Computed values

Calculations on CuNaSe in P4/nmm with PET-OMat-S (machine-learned potential) yield a shear modulus (Hill average) of 19.94 GPa, a Young's modulus (Hill average) of 51.55 GPa, an elastic constant C11 of 84.05 GPa, an elastic constant C12 of 17.27 GPa, an elastic constant C13 of 27.48 GPa and an elastic constant C33 of 61.46 GPa. Calculations on GeNi₄O₇ in P6₃ with PBE+U yield a volume of 10 Å³/atom. With MACE-MPA-0 (machine-learned potential), we obtain for TiSiO4 in C2 (+1.5% uniaxial strain along [001]) an energy relative to the unstrained cell of 0.991 meV/atom and a uniaxial stress, positive in tension of 1.198 GPa. Calculations on SnCuO₂ in P4mm (uniaxially strained by +3% along [001]) with WC yield a density of states within about 0.2 eV of the Fermi level of 0.423 states/eV per atom and a mean Fermi velocity of 3.343 10⁵ m/s. With PBE, we obtain for Nb2VCo6Ni3 in P63mc a volume of 12 Å³/atom. With GFN1-xTB (tight binding), we obtain for SiC in P6₃mc (+1.6% equibiaxial strain in (0001)) a calculated band gap of 2.3 eV. Measurements on unstrained SiC (4H, P63mc) find a band gap of 3.26 eV (below 5 K). Calculations on TiZrSr₂O₆ in Pmm2 with PBEsol yield a volume of 13 Å³/atom. Calculations on AgBiO2 in P4mm with HSE06@PBE yield a calculated smallest direct gap of 1.571 eV. With PBEsol, we obtain for ordered InP₀.₄As₀.₆ in R3m (+0.75% equibiaxial strain in (11-20)) a lattice constant a of 4.266 Å, a lattice constant c of 52.38 Å, a density of 5.227 g/cm³, a mean distance to the nearest neighbour of 2.590 Å, a shortest distance from P to its first shell of neighbours of 2.561 Å and a longest distance from P to its first shell of neighbours of 2.592 Å. Calculations on ScGaCl₆ in R3 with PET-OMat-S+D3(BJ) (machine-learned potential) yield a lowest optical phonon at the zone centre (negative if imaginary) of 84.74 cm⁻¹. With PBEsol, we obtain for HfMoO5 in C2 (at 2 GPa) a longest distance from O to its first shell of neighbours of 2.171 Å and a change in volume of -1.788 %. Calculations on wurtzite ZnTe in P6₃mc (+2.4% (0001) biaxial strain, out-of-plane dimension fixed) with PBE yield an energy relative to the unstrained cell of 10.10 meV/atom and a mean in-plane stress, positive in tension of 2.259 GPa. With PET-OMat-S (machine-learned potential), we obtain for B2 AgSc in Pm-3m a volume of 20 Å³/atom. When it is measured, the volume is 19.86 Å³/atom (diffraction). Calculations on ZrAl₂ZnN₄ in Pm with WC yield a mean electron effective mass of 0.35 m_e. Calculations on IrHf₃ in P6₃/mmc (at a pressure of 5 GPa) with CHGNet 0.3.0 (machine-learned potential) yield a volume of 19 Å³/atom. With PBEsol, we obtain for Sn₃VS₈ in P2/m (uniaxially strained by -0.8% along [010]) a density of states within about 0.4 eV of the Fermi level of 0.327 states/eV per atom, a spin polarisation near the Fermi level of 44.43 % and a largest spin moment on one atom of 0.701 μB.